Simulation summary

compound  space group  case  theory  remark  result  observed
PdNi₂Nb  I4/mmm  -  r2SCAN+rVV10  -  magnetization M 0.00 Bohr magnetons per atom  -
NbInO₃  R3̄  -  r2SCAN  -  ΔH_f -2.29 eV atom⁻¹  -
Al₃Ga₂PdCo₄  P4/mmm  -  r2SCAN  -  crystallographic density D_x 7.72 g/cm^3; signed distance to the hull of all other phases (positive above) 29 meV per atom; E_coh per atom 4.41 eV atom⁻¹; DOS at the Fermi level 0.32 per eV per atom  -
NiAs-type PdTe  -  (101̄0) slab  r2SCAN  -  specific surface energy 0.47 J m⁻²  -
ErOs  Pm-3m  -  r2SCAN  -  shear elastic modulus 59 GPa; Young's modulus (Y) 156 GPa  -
TlBO2  P41  (110) surface  r2SCAN+rVV10  perhaps lowered by a distortion  specific surface energy 0.40 J m⁻²  -
Cs2Au2SnS4  Fddd  -  r2SCAN+rVV10  -  atomic volume 29.6 Å3/atom  volume = 29.98 Å³/atom (diffraction)
Ir₃WY₂  R3̄m  (112̄3) slab  r2SCAN  -  E_vac − E_F 3.88 eV  -
BaSiN₂  Cmce  (010) slab  r2SCAN  on (010), O next to Ba, H to Ba and N  activation barrier E_a for H₂O(ads) dissociation calculated with the r2SCAN functional 0.03 eV; transition-state energy E_TS for dissociative adsorption of H₂O (r²SCAN) -0.84 eV  -
BiAlIrRu₂Ti₃Na  I4̄m2  -  PBEsol  -  ΔH_f -0.62 eV atom⁻¹  -
AlCsAs₂Se₅  P1  (111̄) slab  r2SCAN  -  specific surface energy 0.27 J m⁻²  -
sulvanite-type TaCu₃S₄  -  -  r2SCAN  -  ε_elec from r2SCAN 5.81  -
H₄S₆As₄  P1̄  -  r2SCAN+rVV10  -  bulk elastic modulus 10 GPa  -
Cu₂₃O₁₂  P3̄m1  -  HSE06  -  magnetization M 0.03 Bohr magnetons per atom  -
L21 AlTaCo₂  -  (110) slab  r2SCAN  -  E_vac − E_F 4.63 eV  -
Os₂TaHf  Fm3̄m  -  r2SCAN+rVV10  -  atomic volume 16.3 Å3/atom  -
Mg₄Po₃Se  I4̄2m  -  r2SCAN  -  atomic volume 33.8 Å3/atom  -
Ti₅Al₂N₃  R3̄m  neutral Al vacancy (V_Al)  r2SCAN  -  total magnetic moment difference (cell with one vacancy minus perfect cell) 2.09 Bohr magnetons  -
IrBa₂O₃  Immm  -  r2SCAN  -  magnetization M 0.00 Bohr magnetons per atom  -
Al₂ReSi  P4₂/mnm  -  r2SCAN+rVV10  -  shear elastic modulus 81 GPa; Young's modulus (Y) 204 GPa  -
Pt₂₆Nd₉B₁₀  I4/mmm  -  r2SCAN  -  bulk elastic modulus 167 GPa  -
HfZr3O  Pm-3m  -  r2SCAN  -  atomic volume 18.6 Å3/atom  -
Ni3Rh3Ge2As2  Amm2  -  r2SCAN  -  ΔH_f -0.38 eV atom⁻¹  -
W₃TeS₅  Pnma  -  r2SCAN  -  lowest antisite pair formation energy 9.27 eV  -